orthorhombic Hf2AgNi [Amm2, #38] / r²SCAN / atomic volume 18 Å^3/atom
Cd3Zn2Sn [P4/mmm] / r²SCAN+rVV10 / atomic volume 20 Å^3/atom
Al2B2AsP3 [Pm] / r²SCAN-L / atomic volume 16 Å^3/atom
hexagonal YHfB4 [P6/mmm, #191] / PBEsol / atomic volume 11 Å^3/atom
monoclinic ordered Bi2Te0.5Se2.5 [Cm, #8] / PET-OMat-S+D3(BJ) (machine-learned potential) / atomic volume 29 Å^3/atom
hexagonal VFeBi [P63/mmc, #194] / PBEsol / atomic volume 15 Å^3/atom
orthorhombic WPd2 [Immm, #71] / r²SCAN+rVV10 / atomic volume 15 Å^3/atom
orthorhombic GeC3 [Imm2, #44] / PBEsol / atomic volume 9 Å^3/atom
trigonal ordered Hg0.5Zn0.5S0.75Se0.25 [P3m1, #156] / PET-OMat-S (machine-learned potential) / atomic volume 24 Å^3/atom
Sr3ZnIn2 [P4/mmm] / HSE06 / atomic volume 33 Å^3/atom
monoclinic Rb2AgInI4 [P2/m, #10] / r²SCAN / atomic volume 43 Å^3/atom
NaAgPtCl6 [P312] / r²SCAN / atomic volume 25 Å^3/atom
CrB-type NbB / LDA / atomic volume 11 Å^3/atom [experiment: volume = 11.39 Å³/atom (diffraction)]
cubic Hf4BN3 [Pm-3m, #221] / LAK / atomic volume 12 Å^3/atom
monoclinic CaCdAl8O14 [C2, #5], +0.75% [010] uniaxial strain / PET-OMat-S (machine-learned potential) / atomic volume 13 Å^3/atom
trigonal AlSbSiSe [P3m1, #156] / r²SCAN+D3(BJ) / atomic volume 27 Å^3/atom
monoclinic ordered Rb0.5K1.5TlI3 [C2, #5] / LDA / atomic volume 41 Å^3/atom
trigonal Sn4Si3C [P3m1, #156] / PBEsol / atomic volume 24 Å^3/atom
wurtzite CdS [P63mc], +1% uniaxial strain along [11-20] / r²SCAN / atomic volume 26 Å^3/atom [experiment: unstrained CdS (P63mc): volume = 25.12 Å³/atom (diffraction)]
CaLaFe2C2 [Imma] / HSE06 / atomic volume 17 Å^3/atom
tetragonal CaBe2PAs [I4mm, #107] / TM / atomic volume 16 Å^3/atom
tetragonal SrNiC [P42/mmc, #131] / PBEsol / atomic volume 17 Å^3/atom
rhombohedral AlB4As5 [R3m, #160] / r²SCAN / atomic volume 15 Å^3/atom
monoclinic Pd3Al2GaO6 [C2/m, #12] / MACE-MPA-0 (machine-learned potential) / atomic volume 11 Å^3/atom